Calculated properties

HSE06 gives ordered Mg₀.₂₅Cd₀.₇₅Se₀.₂₅S₀.₇₅ in Amm2, no. 38 a mean atomic volume of 25.6 Å³/atom.
PBEsol gives ScTiAg in P4/nmm a ΔEf of -0.10 eV per atom.
PET-OMat-S (machine-learned potential) gives ceria (CeO2) in Fm-3m (+0.8% uniaxial strain along [110]) a mean atomic volume of 13.6 Å³/atom. Experimentally, unstrained CeO2 (Fm-3m) has a volume of 13.20 Å³/atom (diffraction).
r2SCAN gives CaCuIn₂ in Cmcm, no. 63 a mean atomic volume of 22.1 Å³/atom. Experimentally, it has a volume of 22.09 Å³/atom (diffraction).
r2SCAN+D3(BJ) predicts that KRbAgRhF₆ in F4̄3m, no. 216 (remark: doubtful: the cell and its end members may not have kept one structure) has a ΔH_mix relative to Rb₂AgRhF₆ (Fm3̄m) and K₂AgRhF₆ (Fm3̄m) of 0.590 meV per atom.
SevenNet-0 (machine-learned potential) predicts that NbSbP₂O₁₀ in P4mm, no. 99 has a bulk modulus B of 127 GPa.
mBEEF gives ordered SrGa₀.₅Al₃.₅ in P4̄m2, no. 115 a mean atomic volume of 22.1 Å³/atom.
r2SCAN gives BaAgP in P6̄m2, no. 187 (uniaxially strained by -3% along [0001]) an E_strain of 6.828 meV per atom and a tension-positive uniaxial stress of -2.679 GPa.
PET-OMat-S (machine-learned potential) gives CaMg₃As₂N₆ in P1, no. 1 an isotropic aggregate VS of 4.112 km s⁻¹ and a ΘD (elastic) of 577.9 K.
WC gives Ba₂Y₂Li₃Ag in I4mm, no. 107 a computed bandgap of 0.00 eV.
r2SCAN+rVV10 predicts that L12 TiPd₃ in Pm3̄m, no. 221 (+1.5% biaxial strain parallel to (111)) (remark: doubtful: the average over energy may be far from the value at the Fermi level itself, and can even change the other way) has a density of electronic states g(E) within roughly 0.2 eV on either side of the Fermi level of 0.513 states/eV per atom.
r2SCAN+SOC predicts that Y₂Zn₃Al in Cm, no. 8 has a ΔEf of -0.50 eV per atom.
PET-MAD-S 1.6 (machine-learned potential) predicts that Pb₂CdSn₂S₅ in R3̄m, no. 166 has a frequency of the lowest Γ-point optical mode (negative values denote imaginary frequencies) of 30.06 cm^-1.
r2SCAN+rVV10 predicts that TiRu₃B in Pm3̄m, no. 221 has a mean atomic volume of 13.1 Å³/atom.
HISS predicts that Ag₃NiCu₂Sn₂ in Amm2, no. 38 (remark: doubtful: differences from other cells or methods may come from unequal k-meshes, smearings or other settings) has a density of electronic states g(E) within roughly 0.2 eV on either side of the Fermi level of 0.281 states/eV per atom.
r2SCAN+D3(BJ)-ATM predicts that KGaO2 in P63/mmc (on the lattice of KScO2) has a computed bandgap of 2.97 eV.
r2SCAN gives CdAl₄P₄Te in R3m, no. 160 a mh* (harmonic average over directions) of 0.410 m_e.
PET-OMat-S (machine-learned potential) predicts that Nb₃Al₃Si₂C₄ in P3̄m1, no. 164 has a mean atomic volume of 12.5 Å³/atom.
PET-OMat-S (machine-learned potential) gives TiNiSi4 in R-3m (-0.75% uniaxial strain along [11-20]) a mean atomic volume of 14.8 Å³/atom.
HSE06 gives chalcostibite CuSbS2 in Pnma (-0.8% biaxial strain in the (001) plane) a d_max from Cu to its first coordination shell of 2.330 Å and a perpendicular strain ε⊥ along the (001) normal of 0.628 %.
r2SCAN predicts that ordered TaPTe₀.₂₅Se₀.₇₅ in C2, no. 5 has an average distance d_avg from Se to the 4 nearest atoms of 2.756 Å and an average distance d_avg from Te to the 4 nearest atoms of 2.838 Å.
PBEsol gives WRuIrRh in Pmmm, no. 47 a density of electronic states g(E) within roughly 0.2 eV on either side of the Fermi level of 0.485 states/eV per atom, a Fermi velocity averaged over the Fermi surface of 5.526 10⁵ m/s, a VRH shear modulus G of 218.9 GPa, a modulus of elasticity (Hill average) of 543.6 GPa, a Drude plasma energy ħω_p averaged over directions of 5.700 eV and a direction-averaged ρλ of 10.49 10⁻¹⁶ Ω m².
PBEsol gives clinocervantite (SbO₂) (remark: without LO-TO splitting) a maximum zone-center phonon frequency (no LO-TO splitting) of 757 cm^-1.
r2SCAN gives HfZr2N in C2 (+0.5% uniaxial strain along [100]) (remark: without LO-TO splitting) a maximum zone-center phonon frequency (no LO-TO splitting) of 503 cm^-1.
r2SCAN predicts that RbBrF₂ in P6₃/mmc, no. 194 (applied [0001]–[11̄00] shear of +1.5%) (remark: without LO-TO splitting) has a maximum zone-center phonon frequency (no LO-TO splitting) of 503 cm^-1.
HSE06 gives LaScS₃ in Cmcm, no. 63 a computed smallest direct gap of 1.862 eV.
PBEsol gives B2 IrAl in Pm3̄m, no. 221 a density of electronic states g(E) within roughly 0.2 eV on either side of the Fermi level of 0.263 states/eV per atom and a Fermi velocity averaged over the Fermi surface of 3.669 10⁵ m/s.
r2SCAN predicts that CsAlS₂ in C2/c, no. 15 has a frequency of the lowest Γ-point optical mode (negative values denote imaginary frequencies) of 38.15 cm^-1, a direction-averaged optical dielectric constant of 3.254 and an isotropically averaged refractive index n(λ → ∞) of 1.804.
PET-OMAD-S (machine-learned potential) gives MgAl₂Se₄ in P4̄2m, no. 111 an elastic constant C44 of 21.79 GPa and a VRH Poisson's ratio of 0.293.
r2SCAN gives VTaC in P2₁/m, no. 11 a theoretical density of 10.86 g/cm³, a mean nearest-neighbor separation of 2.087 Å, a unit-cell edge length a of 4.775 Å, a cell length b of 3.011 Å, a c of 5.188 Å and a β angle of the conventional unit cell of 91.08 °.
HSE06 predicts that SrRhSi in P4/nmm, no. 129 (in the SrCoSi lattice) (remark: without LO-TO splitting) has a maximum zone-center phonon frequency (no LO-TO splitting) of 396 cm^-1.
r2SCAN+D3(BJ) predicts that Sb₂S₃ in P2₁/c, no. 14 (+1.6% biaxial strain parallel to (010)) has a frequency of the lowest Γ-point optical mode (negative values denote imaginary frequencies) of 28.00 cm^-1.